compound, space group, case, functional, remark, result, measured
cubic TaCo₂, "Fd3̄m, cubic", -, EAM (force field), -, volume 13.0 Å³/atom, volume 12.59 Å³/atom (diffraction)
tetragonal YErPd₂As₂P₂, "P4mm, tetragonal", 1/1 superlattice, GGA-PBEsol, doubtful, density of states within about 0.4 eV of the Fermi level 1.163 states/eV per atom; spin polarisation near the Fermi level -43.75 %, -
orthorhombic VW₃, "Immm, orthorhombic", -, GGA-PBEsol, -, formation energy -0.08 eV/atom, -
orthorhombic TaCuNiPd, "Pmm2, orthorhombic", 2/2 superlattice, r²SCAN, -, formation energy -0.20 eV/atom, -
tetragonal Rb₂LaReN₄, "I4̄, tetragonal", -, HSE, -, volume 21.8 Å³/atom, -
Rh2PtTi4, R-3m, -, LDA, -, density of states within about 0.4 eV of the Fermi level 1.196 states/eV per atom, -
orthorhombic ScNiGa, "Imma, orthorhombic", -, r²SCAN, -, density 6.388 g/cm³; mean distance to the nearest neighbour 2.613 Å; lattice constant a 5.084 Å; lattice constant b 5.127 Å; lattice constant c 6.916 Å; mean distance from Ni to its 12 nearest neighbours 2.732 Å, -
KBaSb, P63/mmc, -, PET-OMAD-S+D3(BJ) (machine-learned potential), -, shear modulus (Hill average) 16.26 GPa; Young's modulus (Hill average) 40.76 GPa; elastic constant C11 50.24 GPa; elastic constant C12 28.47 GPa; elastic constant C13 7.94 GPa; elastic constant C33 59.20 GPa, -